Compound  Symmetry  System  Method  Remark  Bulk modulus B [GPa]  expt.
wurtzite GaAs  P63mc  -  PBE  -  60  GaAs (F-43m): bulk modulus 75.5 GPa (300 K, adiabatic)
Li<sub>2</sub>PBiO<sub>6</sub>  #146  -  MACE-MPA-0 (machine-learned potential)  -  61  -
Mg<sub>2</sub>Co<sub>3</sub>O<sub>5</sub>  #119  -  rigid-ion Morse (force field)  -  120  -
BaCd<sub>3</sub>S<sub>4</sub>  #221  -  MACE-MPA-0 (machine-learned potential)  -  54  -
Na2ClBr  R-3m  -  LDA  -  29  -
ordered InP<sub>0.5</sub>Sb<sub>0.5</sub>  #21  -  PET-OMat-S (machine-learned potential)  -  55  -
CaSi<sub>2</sub> (calcium disilicide)  #213  -  PBEsol  -  67  -
ordered InP<sub>0.75</sub>Sb<sub>0.25</sub>  #38  -  PBE  -  51  -
Ni  Fm-3m  -  PBEsol  -  225  bulk modulus 180 GPa (fcc, approximate value)
CoNi2Cu  P2/m  -  MACE-MPA-0 (machine-learned potential)  -  189  -
ZrSnSe<sub>4</sub>  #10  -  LDA  -  46  -
Cu  Fm-3m  -  LDA  -  202  bulk modulus 138 GPa (293 K)
delta3-molybdenum mononitride  -  -  PBEsol  -  367  bulk modulus 345 GPa (powder, synchrotron X-ray diffraction in a diamond anvil cell)
Hg<sub>6</sub>S<sub>5</sub>Se  #115  -  PBE+D3(BJ)  -  55  -
LiAg<sub>2</sub>  #164  -  PBEsol  -  74  -
Ni<sub>2</sub>Al<sub>5</sub>  #194  -  SevenNet-l3i5 (machine-learned potential)  -  114  -
HgGeBi<sub>2</sub>  #156  -  PET-MAD-S 1.6 (machine-learned potential)  -  39  -
VNi3Si8  Cmmm  -  PET-OMat-S (machine-learned potential)  -  134  -
ZrNiSn  F-43m  on the lattice of ZrPtSn  PBE  -  65  -
Au (gold)  #225  -  revPBE  -  127  bulk modulus 167 GPa (fcc, ultrasonic)
Al<sub>3</sub>AsSb<sub>2</sub>  #156  -  PBEsol  -  58  -
Ti<sub>4</sub>ZnGeC<sub>2</sub>  #187  -  PET-MAD-S 1.6 (machine-learned potential)  -  140  -
Zn<sub>2</sub>SnSiO<sub>6</sub>  #146  -  SevenNet-l3i5 (machine-learned potential)  -  127  -
ZrTi<sub>2</sub>NiSi<sub>4</sub>  #6  -  PET-OMat-S (machine-learned potential)  -  140  -
Y<sub>2</sub>ScInN<sub>4</sub>  #160  -  PET-MAD-S 1.6 (machine-learned potential)  -  166  -
Sn<sub>3</sub>S<sub>5</sub>Se  #156  -  PBE+D3(BJ)  -  35  -
CoCu  #164  -  MACE-MPA-0 (machine-learned potential)  -  159  -
SiGe<sub>11</sub>  #156  -  PET-MAD-S 1.6 (machine-learned potential)  -  63  -
ordered Mg<sub>0.875</sub>Zn<sub>0.125</sub>Se  #65  -  r²SCAN  -  68  -
Ca<sub>4</sub>Ga<sub>2</sub>Mn<sub>2</sub>O<sub>11</sub>  #123  -  PET-OMat-S (machine-learned potential)  not the ground state  136  -
ordered Cd<sub>0.5</sub>Zn<sub>0.5</sub>Te  #156  -  Stillinger-Weber (force field)  -  48  -
MgCdZn<sub>4</sub>O<sub>6</sub>  #8  -  MACE-MPA-0+D3(BJ) (machine-learned potential)  -  123  -